Computed values

formula, symmetry, system, functional, result, experiment
TlInTe (thallium indium telluride), "C2/m, No. 12", -, PET-MAD-S 1.6 (machine-learned potential), volume per atom 34 Å^3/atom, -
RbLaO2 (rubidium lanthanum oxide), "R-3m, No. 166", -, DFT (PBEsol), mass per unit volume 5.517 g/cm³; avg. NN distance rNN 2.576 angstrom; a-axis lattice constant 3.711 angstrom; c 19.41 angstrom; ⟨d⟩ from the O site to its 3 NNs 2.445 angstrom, "a = 3.739, c = 19.64 Å (diffraction)"
intermetallic UPt2, "Cmcm, No. 63", -, rVV10, computed band gap 0.0 eV, "UPt2 (phase not stated): band gap = 0 eV (a metal, no gap)"
intermetallic CuCo2Sn2, "Pmma, No. 51", "+1.6% biaxial strain in the (100) plane, other dimensions held", DFT (PBEsol), magnetic moment 0.1 μB/atom, -